DFT results

Task: estimate the HSE06 hybrid DFT result for gamma-Mg2GeO4.
Answer: calculated energy band gap 5.2 eV
In the lab, Mg2GeO4 (spinel, Fd-3m) shows an optical gap of 5.1 eV (film, spectroscopic ellipsometry).

Task: estimate the r2SCAN meta-GGA result for spinel MnSc2Se4.
Answer: calculated energy band gap 1.3 eV

Task: estimate the r2SCAN meta-GGA result for C2 Eu3 In2 (I4/mmm).
Answer: calculated energy band gap 0.0 eV

Q: What does HSE06 hybrid DFT give for Ba1 F6 Lu1 Rb1 (P-6)?
A: The calculated energy band gap is 8.7 eV.

Q: What does HSE06 hybrid DFT give for Nb3 O10 Ra2 Rb1 (Cm)?
A: The calculated energy band gap is 3.4 eV.

Task: estimate the HSE06 hybrid DFT result for LuIrS (F-43m).
Answer: calculated energy band gap 0.0 eV

Q: What does HSEsol give for Cd1 Cu2 Se4 Si1 (I-42m)?
A: The calculated energy band gap is 1.6 eV.

Task: estimate the r2SCAN+U result for Be2 Mg1 O8 P2 (C2).
Answer: calculated energy band gap 6.5 eV

Task: estimate the HSE06 hybrid DFT result for Th3Se2S4 (P3m1).
Answer: calculated energy band gap 3.4 eV

Task: estimate the DFT (PBE) result for Mn1 O6 V2 (C2/m).
Answer: calculated energy band gap 0.7 eV
In the lab, it shows a band gap of 1.31 eV (powder, diffuse reflectance).

Task: estimate the DD-r2SCANH with spin-orbit coupling result for LuI3 (R-3).
Answer: calculated energy band gap 4.6 eV
Measurements on it find a band gap of 4.2 eV.

Q: What does DFT-LDA give for Ba1 F8 Sc2 (Fm-3m)?
A: The calculated energy band gap is 6.8 eV.

Task: estimate the r2SCAN meta-GGA result for Au1 Bi3 Gd4 (Pm-3m).
Answer: calculated energy band gap 0.0 eV

Q: What does HSE06 hybrid DFT give for Cu1 Sc1 Se2 (P3m1)?
A: The calculated energy band gap is 1.5 eV.

Q: What does HSE06 hybrid DFT give for Ru1 S1 Se1 (P2_13)?
A: The calculated energy band gap is 1.4 eV.

Q: What does DD-r2SCANH with spin-orbit coupling give for N1 O1 Sb1 Th2 (I-4m2)?
A: The calculated energy band gap is 0.8 eV.